BEEF-vdW gives HgAu2SiSSe3 [Cm] (remark: without LO-TO splitting) a top zone-centre optical mode of 472 1/cm.

r2SCAN predicts that Pb4AsSbBr2 [P2/m] (remark: without LO-TO splitting) has a top zone-centre optical mode of 145 1/cm.

LDA predicts that BiMgCaI [R-3m] (remark: without LO-TO splitting) has a top zone-centre optical mode of 250 1/cm.

PET-OMAD-S+D3(BJ) (machine-learned potential) predicts that beta-InSe (+1% axial strain along [11-20] at fixed cross-section) (remark: without LO-TO splitting) has a top zone-centre optical mode of 227 1/cm. Measurements on unstrained InSe (P63/mmc) find a highest zone-centre phonon of 227 cm⁻¹ (micro-Raman at room temperature).

PBEsol gives Si3Ge5 [Pmm2] (remark: without LO-TO splitting) a top zone-centre optical mode of 468 1/cm.

r2SCAN predicts that AgLuSSe [R-3m] (remark: without LO-TO splitting) has a top zone-centre optical mode of 296 1/cm.

PBEsol predicts that ZnPd2Au [I4/mmm] (remark: without LO-TO splitting) has a top zone-centre optical mode of 200 1/cm.

PBEsol gives In2Al2NAs3 [P3m1] (on the lattice of In2Al2NP3) (remark: without LO-TO splitting) a top zone-centre optical mode of 544 1/cm.

PET-OMAD-S (machine-learned potential) gives TaAl3 [P4/mmm] (remark: without LO-TO splitting) a top zone-centre optical mode of 326 1/cm.

MACE-MPA-0 (machine-learned potential) predicts that Al3RhIr2 [Cmmm] ((001) plane strained biaxially by +1%) (remark: without LO-TO splitting) has a top zone-centre optical mode of 321 1/cm.

HSE06+D3 gives BiSeCl [P6_3mc] (remark: without LO-TO splitting) a top zone-centre optical mode of 215 1/cm.

r2SCAN+D3(BJ) predicts that SnNbHfS6 [R3] (remark: without LO-TO splitting) has a top zone-centre optical mode of 347 1/cm.

PET-OMat-S (machine-learned potential) gives CuVSe2 [P6_3mc] (remark: without LO-TO splitting) a top zone-centre optical mode of 340 1/cm.

r2SCAN gives GaNi2Mg [P4/mmm] (fixed MgPd2Ga cell) (remark: without LO-TO splitting) a top zone-centre optical mode of 265 1/cm.

PBEsol predicts that BeCd3S2Se2 [R3m] (+0.5% biaxial strain in the (10-10) plane) (remark: without LO-TO splitting) has a top zone-centre optical mode of 583 1/cm.

MACE-MPA-0 (machine-learned potential) gives CdSb2 [I4122] (+0.75% biaxial strain in the (110) plane) (remark: without LO-TO splitting) a top zone-centre optical mode of 152 1/cm.

PET-OMAD-S (machine-learned potential) predicts that Cd3HgS2Te2 [R3m] (remark: without LO-TO splitting) has a top zone-centre optical mode of 274 1/cm.

PBEsol gives Ag3Pt3Mo2 [Amm2] (remark: without LO-TO splitting) a top zone-centre optical mode of 218 1/cm.

r2SCAN gives GeSnSTe [C2/m] (remark: without LO-TO splitting) a top zone-centre optical mode of 209 1/cm.

PET-OMat-S (machine-learned potential) gives Pb3CdSnS5 [R3m] (remark: without LO-TO splitting) a top zone-centre optical mode of 240 1/cm.

PET-OMat-S (machine-learned potential) predicts that Mg4TeSe3 [Pm-3m] (+2% equibiaxial strain in (111), other strain components zero) (remark: without LO-TO splitting) has a top zone-centre optical mode of 240 1/cm.

r2SCAN gives Al4NP2As [Amm2] (remark: without LO-TO splitting) a top zone-centre optical mode of 561 1/cm.

PBEsol predicts that Al3InSb4 [P3m1] ((11-20) plane strained biaxially by +3%) (remark: without LO-TO splitting) has a top zone-centre optical mode of 302 1/cm.

LDA gives fluorite-type NiSi2 (+6.75% [110]/[001] shear strain) (remark: without LO-TO splitting) a top zone-centre optical mode of 358 1/cm.

MACE-MPA-0 (machine-learned potential) predicts that Z phase (CrTaN) ((001) plane strained biaxially by -1.5%) (remark: without LO-TO splitting) has a top zone-centre optical mode of 433 1/cm.

PBEsol+U gives BaZrV2O8 [P-3m1] (remark: without LO-TO splitting) a top zone-centre optical mode of 965 1/cm.

PBEsol predicts that GaAlCr6N2 [Fm-3m] (remark: without LO-TO splitting) has a top zone-centre optical mode of 744 1/cm.

PBEsol predicts that MgLa2YN [P4/mmm] (remark: without LO-TO splitting) has a top zone-centre optical mode of 338 1/cm.

SevenNet-0 (machine-learned potential) gives Ru2YP2 [I4/mmm] (remark: without LO-TO splitting) a top zone-centre optical mode of 323 1/cm.

r2SCAN predicts that BAl3Sb4 [R3m] (remark: without LO-TO splitting) has a top zone-centre optical mode of 542 1/cm.

r2SCAN+D3(BJ) predicts that Mg2BrI3 [Pm] (-1.5% [010] uniaxial strain) (remark: without LO-TO splitting) has a top zone-centre optical mode of 277 1/cm.

PET-OMat-S (machine-learned potential) predicts that Cu4PdTa [F-43m] (remark: without LO-TO splitting) has a top zone-centre optical mode of 373 1/cm.